## orthorhombic Si2N2O (Cmc21, No. 36), (010) facet, 5.5 Å film
PBEsol results
electron affinity: 3.80 eV

## monoclinic Pd4GeSi3 (Pm, No. 6)
RPBE results
remark: doubtful: it includes the strain energy of another functional's geometry
energy of formation: -0.44 eV/atom

## orthorhombic Ca3Au (Pnma, No. 62), (010) facet, 9.7 Å film
PBEsol results
work function: 2.69 eV

## Cu2Sb-type MnAlGe, (001) facet, 11.7 Å film
PBEsol results
density of states within about 0.2 eV of the Fermi level: 0.517 states/eV per atom
spin polarisation near the Fermi level: -8.16 %
largest spin moment on one atom: 1.969 μB

## W4GeSi7 (Amm2), neutral H interstitial, 36-atom cell
r2SCAN results
largest shift of a host atom: 0.149 Å

## WGeSi (I4mm), (100) surface, 4.9 Å film
r2SCAN+SOC results
density of states within about 0.2 eV of the Fermi level: 0.416 states/eV per atom

## TaMoCo6 (P4/mmm), W substituting for Ta, 1 in 4
PBEsol results
lattice constant a: 5.034 Å
lattice constant c: 3.555 Å
mean distance from the doped site to its 12 nearest neighbours: 2.507 Å
change in volume per atom: -0.401 %

## rhombohedral InGa2AlSb4 (R3m, No. 160), (11-20) facet, 6.6 Å film
r2SCAN+rVV10 results
remark: doubtful: it includes the strain energy of another functional's geometry
surface energy: 0.66 J/m2

## tetragonal LaTeF (P4/nmm, No. 129), (100) facet, 6.4 Å film
PBEsol results
mean distance to the nearest neighbour: 2.720 Å
distance between the film's outermost nuclei: 6.113 Å
shortest distance between two atoms: 2.351 Å

## Ge2SiN4 (P21/m), (010) surface, 7.6 Å film
PBEsol results
surface energy: 2.37 J/m2

## hexagonal CsVBr3 (P63/mmc, No. 194), (11-20) facet, 7.5 Å film
PBE results
remark: not the ground state
largest spin moment on one atom: 2.718 μB

## rhombohedral SnPS3 (R-3, No. 148), nanosheet, 1 layer
LDA results
electron affinity: 4.20 eV

## rhombohedral Li2NbBiO6 (R-3, No. 148), (11-20) facet, 7.8 Å film
r2SCAN results
calculated band gap: 1.55 eV

## rhombohedral BiSbSeTe2 (R3m, No. 160), nanosheet, 3 layers
optB88-vdW results
remark: doubtful
ionization energy: 5.17 eV

## H-phase Ti2AlC, (11-20) facet, 6.1 Å film
r2SCAN results
density of states within about 0.2 eV of the Fermi level: 0.674 states/eV per atom

## wurtzite AlAs (P63mc), (10-10) surface, 3.5 Å film
rSCAN results
remark: doubtful: it includes the strain energy of another functional's geometry
surface energy: 0.60 J/m2

## anatase TiO2 (I41/amd), N substituting for O, under +2.4% of biaxial strain in the (001) plane, 1 in 20
BLYP results
net spin moment of the cell: 1 μB
largest spin moment on one atom: 0.716 μB

## tetragonal HfZrSi2O8 (I-4m2, No. 119), neutral silicon vacancy (site 2 of 2), 36-atom cell, from the pure elements
PBE results
defect formation energy: 14.58 eV

## monoclinic GeSi3O8 (P2/m, No. 10), nitrogen at the oxygen position (site 3 of 4), 1 in 32
r2SCAN results
net spin moment of the cell: 1 μB
largest spin moment on one atom: 0.602 μB

## trigonal HgZnSe2 (P3m1, No. 156), (11-20) facet, 6.2 Å film
PBEsol results
mean distance to the nearest neighbour: 2.454 Å
distance between the film's outermost nuclei: 4.670 Å
shortest distance between two atoms: 2.380 Å

## monoclinic SnGeSiN4 (Cc, No. 9), niobium at the tin position, 1 in 4
PBEsol results
lattice constant a: 7.043 Å
lattice constant b: 9.906 Å
lattice constant c: 5.915 Å
mean distance from the doped site to its 4 nearest neighbours: 1.963 Å
change in volume per atom: -0.815 %

## trigonal Ti2CN (P-3m1, No. 164), (10-10) facet, 5.2 Å film
PBE results
work function: 2.96 eV

## trigonal Al3Ga5Te2Se3S3 (P3m1, No. 156)
PBE+D3(BJ) results
energy of formation: -0.57 eV/atom

## orthorhombic Al3InAs2Sb2 (Fmm2, No. 42)
LDA results
volume: 26.6 Å³/atom

## monoclinic Al3InN4 (C2/m, No. 12)
PET-OMat-S (machine-learned potential) results
volume: 9.6 Å³/atom

## tetragonal Ti2HfCN2 (I4/mmm, No. 139), (110) facet, 6.6 Å film
RPBE results
density of states within about 0.2 eV of the Fermi level: 0.280 states/eV per atom

## InGaS3 (R3c)
PBE results
mean electron mass: 0.08 m_e

## rhombohedral SnSb2Te4 (R-3m, No. 166), nanosheet, 2 layers
r2SCAN results
electron affinity: 4.23 eV

## monoclinic ZrTi2FeNi2 (P21/m, No. 11), (010) facet, 8.2 Å film
PBE results
remark: doubtful
work function: 3.97 eV

## C (Fmmm), sheet, 2 layers
LDA results
work function: 4.50 eV
experiment: C (graphene, P63/mmc): work function = 4.6 eV (monolayer)

## tetragonal LaAlO3 (I4/mcm, No. 140), (100) facet, 10.8 Å film
PBE results
electron affinity: 2.36 eV

## rock-salt NaCl (Fm-3m), (001) surface, 11.2 Å film
HSE06@PBE results
electron affinity: 1.36 eV
experiment: NaCl (rock salt, Fm-3m): electron affinity = 0.5 eV (single crystal, from lowering of Na work function at Na colloids in NaCl, photoconductivity versus photoemission threshold)